Calculated properties

We ran DFT (r2SCAN) on Co<sub>2</sub>Si (dicobalt silicide) (space group No. 62) and found that its shear modulus is 117 GPa and its Young's modulus is 302 GPa. In the lab, Co2Si (Pnma) shows a Young's modulus of 150 GPa.
We ran DFT (r2SCAN) on SrLa<sub>3</sub>SbSe<sub>4</sub> (space group No. 10) and found that its calculated band gap is 0.8 eV.
We ran DFT (r2SCAN) on MnGa (space group No. 4) and found that its largest atomic moment is 3.52 μB and its size of the spin polarisation at Fermi level is 0.00 %.
We ran r2SCAN+rVV10 on Co<sub>3</sub>In<sub>2</sub>P<sub>4</sub> (space group No. 26) and found that its volume is 15 Å³ per atom.
When TaSe (space group No. 164) is calculated with r2SCAN+rVV10, the volume is 21 Å³ per atom.
We ran DFT (r2SCAN) on SrF2 (space group P-62m) and found that its volume is 15 Å³ per atom. Experiment gives SrF2 (Fm-3m) a volume of 16.26 Å³/atom (diffraction).
When Fe3GaO6 (space group Pna21) is calculated with hybrid DFT (HSE06), the calculated least direct gap is 3.45 eV, the density is 5.25 g/cm³ and the energy above competing phases is 11 meV/atom.
We ran r2SCAN+rVV10 on MgCoS2 (space group I-42d) and found that its volume is 20 Å³ per atom.